Simulation summary

r2SCAN+rVV10 gives Cs2AgScCl6 (space group Fm-3m) a volume per atom of 27.9 Å³ per atom.

DFT-r2SCAN gives ScCoPO (space group P4/nmm) a volume per atom of 12.8 Å³ per atom.

DFT-r2SCAN gives SrThO3 (strontium thorate) (space group Pnma) a volume per atom of 17.0 Å³ per atom.

In experiments on Hf3Pd4P3 (Pnma), the volume is 15.40 Å³/atom (295 K, diffraction). DFT-r2SCAN gives Hf3Pd4P3 (space group Pnma) a volume per atom of 15.5 Å³ per atom.

DFT-r2SCAN gives Co13Ni16 (space group I-43m) a volume per atom of 10.8 Å³ per atom.

DFT-r2SCAN predicts that ordered CdSe0.75S0.25 (space group Pmn21) has a volume per atom of 27.9 Å³ per atom.

r2SCANh predicts that SrZr(AsO4)2 (space group C2/m) (no spin) has a volume per atom of 14.9 Å³ per atom.

Measurements on Li2O (Fm-3m) find a volume of 8.19 Å³/atom (diffraction). DFT-r2SCAN predicts that antifluorite lithia (spin polarisation off) has a volume per atom of 8.0 Å³ per atom.